compound  symmetry  system  theory  remark  result  expt.
silicon diselenide  No. 5  +2% biaxial strain in the (001) plane, other dimensions held  PBEsol  -  harmonic mean of the directional hole effective masses 1.162 m₀; strain energy per atom 4.565 meV/atom; mean in-plane normal stress in the tension-positive convention 1.229 GPa  -
GeSe  -  sheet  HSE06@PBE  -  electron affinity 3.14 eV  -
Sn2Ge2SSe3  No. 6  +1.5% biaxial strain in the (001) plane  HSE06@PBE  -  calculated band gap 1.40 eV  -
Al5InAs6  No. 157  -  RPBE  -  average volume per atom 25.0 Å^3/atom  -
In4PAsSb2  No. 160  +2% biaxial strain in the (0001) plane, other dimensions held  PBE  -  strain energy per atom 7.841 meV/atom; mean in-plane normal stress in the tension-positive convention 1.843 GPa  -
SbVC2  No. 160  -  LDA  -  E_form 0.85 eV atom⁻¹  -
MnNiPI  P3m1  -  PBE  -  density of electronic states g(E) within roughly 0.2 eV on either side of the Fermi level 0.517 states/eV per atom; ⟨v_F⟩ 3.007 10⁵ m/s; spin polarization near the Fermi level 60.01 %; max. atomic spin moment m_s 3.335 μB  -
SnSi2Ge3  No. 44  -1.2% biaxial strain in the (001) plane  PBEsol  without LO-TO splitting  highest phonon wavenumber at q = 0 (without LO–TO splitting) 404 cm⁻¹  -
fluorite-type strontium fluoride  -  at 4 GPa  PBE  -  lowest ω_opt(Γ) (< 0 if imaginary) 224.8 cm⁻¹; direction-averaged optical dielectric constant 2.254  SrF2 (fluorite, Fm-3m) at ambient pressure: electronic permittivity 2.07 (80 K)
InGa2P2As  No. 44  +1.2% uniaxial strain along [100]  PBEsol  -  a 4.027 Å; cell parameter along the b axis 3.995 Å; cell length c 16.96 Å; D_calc 4.760 g/cm³; average distance from each atom to its closest neighbor 2.422 Å; minimum distance from Ga to its nearest neighbors 2.390 Å  -
SnGeSi4O12  C2  -  PBEsol  -  a 8.880 Å; cell parameter along the b axis 4.904 Å; cell length c 11.23 Å; D_calc 3.366 g/cm³; average distance from each atom to its closest neighbor 1.652 Å; cell angle beta (conventional cell) 90.57 degrees  -
Ta6NbNi6C8  P6/m  -  PBE  -  E_form 0.04 eV atom⁻¹  -
antifluorite magnesium plumbide  -  -  PBEsol  -  average volume per atom 26.9 Å^3/atom  volume 26.38 Å³/atom (293 K, diffraction)
ZrTiN2  No. 156  -  PBEsol  -  density of electronic states g(E) within roughly 0.4 eV on either side of the Fermi level 0.363 states/eV per atom  -
Al6MoO12  No. 148  +2.25% shear strain between [11-20] and [1-100]  r2SCAN  doubtful  effective mass of electrons 6.68 m₀  -
mercuric sulfate  No. 216  -  AM05  -  harmonic mean of the directional hole effective masses 6.491 m₀  -
Cs2WI6  Fm-3m  -  PBEsol  without LO-TO splitting  highest phonon wavenumber at q = 0 (without LO–TO splitting) 164 cm⁻¹  -
Hg2SeTe  P3m1  +2% uniaxial strain along [11-20]  PBEsol  -  lowest ω_opt(Γ) (< 0 if imaginary) 17.82 cm⁻¹  -
La3NbO7  Cmmm  -  HSE06@PBE  -  calculated band gap 4.72 eV  La3NbO7 (phase not stated): band gap 3.9 eV (powder)
NbTi3Si4  No. 47  -  PET-OMAD-S (machine-learned potential)  -  E_form -0.57 eV atom⁻¹  -
ScNb3  P2/m  -3% uniaxial strain along [100]  PBEsol  -  longest Nb–neighbour distance in the first coordination sphere 3.521 Å; average transverse strain 1.165 %  -
Mn6PtNi5  P2/m  -3.6% biaxial strain in the (010) plane  PET-OMat-S (machine-learned potential)  -  average volume per atom 12.8 Å^3/atom  -
ZnCd3Te4  No. 215  -  PBEsol  -  arithmetic mean of the Voigt and Reuss shear moduli 16.19 GPa; Young's modulus E in the Hill approximation 43.23 GPa; elastic stiffness coefficient c11 56.91 GPa; elastic stiffness coefficient c12 37.06 GPa; elastic stiffness coefficient c44 22.48 GPa  -
InAlO3  R-3c  -  HSE06@PBE  -  calculated band gap 3.47 eV  -
ZrMoCN  No. 156  -  PBE  -  density of electronic states g(E) within roughly 0.2 eV on either side of the Fermi level 0.380 states/eV per atom; ⟨v_F⟩ 3.714 10⁵ m/s  -
K2TaNbO6  No. 160  -  PBE  doubtful  harmonic mean of the directional hole effective masses 1.595 m₀  -
CrZn2Te3  No. 44  -  SevenNet-0 (machine-learned potential)  -  average volume per atom 29.9 Å^3/atom  -
Sn3SiO8  C2/m  +0.5% biaxial strain in the (001) plane  PBEsol  -  harmonic mean of the directional hole effective masses 1.469 m₀; strain energy per atom 0.442 meV/atom; mean in-plane normal stress in the tension-positive convention 1.512 GPa  -
YScGaN3  No. 107  -  PBEsol  -  average volume per atom 12.0 Å^3/atom  -
manganese diboride  No. 191  -  r²SCAN+rVV10  -  average volume per atom 7.9 Å^3/atom  volume 7.92 Å³/atom (diffraction)
ZrWN2  No. 123  -  PBE  -  density of electronic states g(E) within roughly 0.2 eV on either side of the Fermi level 0.533 states/eV per atom; ⟨v_F⟩ 5.947 10⁵ m/s  -
θ-aluminum oxide  -  -3% biaxial strain in the (001) plane  SevenNet-l3i5 (machine-learned potential)  -  strain energy per atom 20.06 meV/atom; mean in-plane normal stress in the tension-positive convention -10.77 GPa  -